First-principles data

At the DFT-PBEsol level, TaNbN2 in Pmm2 shows a lattice constant a of 2.865 Å, a lattice constant b of 2.931 Å and a lattice constant c of 5.074 Å. At the DFT-PBE level, Ag substituting for Li in LiCa2Mg in Fm-3m (1 in 8) shows a lattice constant a of 7.919 Å, a mean distance from the doped site to its 8 nearest neighbours of 3.324 Å and a change in volume per atom of -1.304 %. According to DFT-r2SCAN, Sn2PbSiGe4 in Pm has a lattice constant a of 7.021 Å, a lattice constant b of 4.253 Å, a lattice constant c of 7.367 Å and a β of the conventional cell of 90.03 °. At the r2SCAN+rVV10 level, alpha-MoO3 in Pnma shows a lattice constant a of 13.68 Å, a lattice constant b of 3.687 Å, a lattice constant c of 3.903 Å, a density of 4.856 g/cm³, a mean distance to the nearest neighbour of 1.760 Å and a mean spacing of the layers of 6.840 Å. Experiment gives MoO3 (Pnma) a = 13.855, b = 3.696, c = 3.963 Å (diffraction, on the paper's own axes) and a density of 4.696 g/cm³ (299 K). At the PBE+D3(BJ) level, cadmium on the aluminum site (Cd(Al)) (site 1 of 4) in Al4SeS3 in P3m1 (substitution level 1/16) shows a lattice constant a of 3.630 Å, a lattice constant c of 15.63 Å, a mean distance from the doped site to its 4 nearest neighbours of 2.538 Å and a change in volume per atom of 0.098 %. According to r2SCAN+rVV10, carbon on the nitrogen site (C(N)) (site 1 of 2) in BN (boron nitride) in P-6m2 (dopant: C, 3.12%) has a lattice constant a of 2.507 Å, a lattice constant c of 6.499 Å, a mean distance from the doped site to its 3 nearest neighbours of 1.507 Å and a change in volume per atom of 0.394 %. According to DFT-PBEsol, yttrium on the barium site (Y(Ba)) in Ba2TiPbO6 in Fm-3m (substitution level 1/6) has a lattice constant a of 8.268 Å and a change in volume per atom of 0.413 %. At the DFT-PBE level, carbon on the nitrogen site (C(N)) (4-fold site) in Zr3N2O3 in Cmc21 (dopant: C, 12.5%) shows a lattice constant a of 4.018 Å, a lattice constant b of 10.79 Å, a lattice constant c of 10.82 Å, a mean distance from the doped site to its 4 nearest neighbours of 2.233 Å and a change in volume per atom of 0.618 %. According to DFT-PBEsol, Ti4Ni4GeSi3 in Pm has a lattice constant a of 6.117 Å, a lattice constant b of 3.646 Å, a lattice constant c of 6.986 Å and a β of the conventional cell of 90.26 °. At the DFT-PBEsol level, RbAuO in I4/mmm shows a lattice constant a of 9.874 Å, a lattice constant c of 5.800 Å, a density of 7.011 g/cm³, a mean distance to the nearest neighbour of 2.293 Å and a shortest distance between two atoms of 2.026 Å. At the r2SCAN+D3(BJ) level, chlorine on the sulfur site (Cl(S)) in Mo2SSe3 in P3m1 (substitution level 1/4) shows a lattice constant a of 3.280 Å, a lattice constant c of 12.84 Å, a mean distance from the doped site to its 3 nearest neighbours of 2.528 Å and a change in volume per atom of 0.668 %. At the PBE+D3(BJ) level, Cl substituting for Se in tetradymite-type Sb2SeTe2 in R-3m (under -0.8% of biaxial strain in the (0001) plane (on the ordered crystal's own axes), 1 in 7) shows a lattice constant a of 4.153 Å, a lattice constant c of 29.54 Å, a mean distance from the doped site to its 6 nearest neighbours of 3.073 Å and a change in volume per atom of -0.003 %. According to DFT-r2SCAN, ThCr2Si2-type BaRh2As2 has a lattice constant a of 4.052 Å and a lattice constant c of 13.04 Å. Experiment gives it a = 4.053, c = 12.77 Å (tetragonal ThCr2Si2 type, single crystal X-ray diffraction). At the PBE+D3(BJ) level, tellurium on the iodine site (Te(I)) (next to 2 Cd) in CdHgI4 in P-4m2 (dopant: Te, 12.5%) shows a lattice constant a of 4.384 Å, a lattice constant c of 12.30 Å, a mean distance from the doped site to its 2 nearest neighbours of 2.780 Å and a change in volume per atom of -2.203 %. At the DFT (LDA) level, hydrogen on the oxygen site (H(O)) (next to 4 Co) in CaCo2O4 in Cmcm (substitution level 1/24) shows a lattice constant a of 2.905 Å, a lattice constant b of 9.283 Å, a lattice constant c of 9.368 Å, a mean distance from the doped site to its 4 nearest neighbours of 2.022 Å and a change in volume per atom of 0.029 %. At the DFT-PBEsol level, Ba2ZrTiO6 in Amm2 shows a lattice constant a of 8.087 Å, a lattice constant b of 5.850 Å and a lattice constant c of 5.886 Å. According to DFT-PBEsol, an ultrathin sheet of GaTe (gallium(II) telluride) has a lattice constant a of 4.052 Å and a height between the outermost atoms of 4.986 Å. At the DFT-PBE level, antimony on the silicon site (Sb(Si)) (site 3 of 5) in PbSi5C6 in P3m1 (substitution level 1/15) shows a lattice constant a of 3.222 Å, a lattice constant c of 15.99 Å, a mean distance from the doped site to its 4 nearest neighbours of 2.137 Å and a change in volume per atom of 2.472 %. According to PBE+D3(BJ), InGaS2 in P63mc has a lattice constant a of 3.721 Å, a lattice constant c of 15.88 Å, a density of 4.338 g/cm³, a mean distance to the nearest neighbour of 2.441 Å and a mean spacing of the layers of 7.937 Å. According to DFT-PBE, nitrogen on the oxygen site (N(O)) (next to 6 Mg) in Mg5ZnO6 in C2/m (substitution level 1/12) has a lattice constant a of 15.79 Å, a lattice constant b of 3.018 Å, a lattice constant c of 5.227 Å, a mean distance from the doped site to its 6 nearest neighbours of 2.155 Å and a change in volume per atom of 1.217 %. According to DFT-PBEsol, fluorine on the nitrogen site (F(N)) (next to 2 Hf and 4 Zr) in HfZr5N6 in C2/m (dopant: F, 16.7%) has a lattice constant a of 16.69 Å, a lattice constant b of 3.228 Å, a lattice constant c of 5.682 Å, a mean distance from the doped site to its 6 nearest neighbours of 2.441 Å and a change in volume per atom of 2.877 %. According to DFT-PBE, Cu in Fm-3m has a lattice constant a of 3.635 Å. Measurements on Cu (Fm-3m) find a = 3.61 Å (cubic). According to r2SCAN+rVV10, germanane (germanium monohydride) in P-3m1 has a lattice constant a of 4.011 Å, a lattice constant c of 4.882 Å, a density of 3.595 g/cm³, a mean distance to the nearest neighbour of 1.535 Å and a mean spacing of the layers of 4.882 Å. According to DFT-PBEsol, CoAuSi2 in Pmn21 has a lattice constant a of 3.477 Å, a lattice constant b of 5.432 Å and a lattice constant c of 5.852 Å.